1. Pd$_2$Cd$_5$Au (Cmmm): DFT (PBEsol) volume 17.6 A^3/atom
2. Sr$_2$IrZn (Amm2): DFT-LDA volume 25.2 A^3/atom
3. zinc-blende GaSb (F-43m), +1.6% biaxial strain in the (111) plane: r2SCAN meta-GGA volume 29.5 A^3/atom
4. BeZnS$_2$ (P3m1): MACE-MPA-0 (machine-learned potential) volume 17.3 A^3/atom
5. SnSiO$_4$ (Cmmm), (010)-plane biaxial strain: +2%: WC volume 10.5 A^3/atom
6. Na2AcYTe2S2 (P2/m): r²SCAN+D3(BJ) volume 29.9 A^3/atom
7. Hg$_8$S$_6$TeSe (Pm): DFT (PBEsol) volume 26.8 A^3/atom
8. wurtzite beryllium monoxide (P6$_3$mc), -0.75% strain applied along the [0001] axis: WC volume 6.9 A^3/atom; vs measured: unstrained BeO (P63mc): volume = 6.90 Å³/atom (diffraction)
9. Ba2STe (R-3m): HSE06 hybrid DFT volume 37.9 A^3/atom
10. Sc$_2$InAl$_2$N$_5$ (R$\bar{3}$m), (0001)-plane biaxial strain: -2.4%: PET-MAD-S 1.6 (machine-learned potential) volume 9.9 A^3/atom
11. InGa$_2$N$_3$ (I$\bar{4}$m2): r2SCAN meta-GGA volume 12.7 A^3/atom
12. diantimony tritelluride (Sb$_2$Te$_3$) (C2/m): DFT-LDA volume 32.1 A^3/atom; vs measured: Sb2Te3 (R-3m): volume = 31.97 Å³/atom (302 K, diffraction)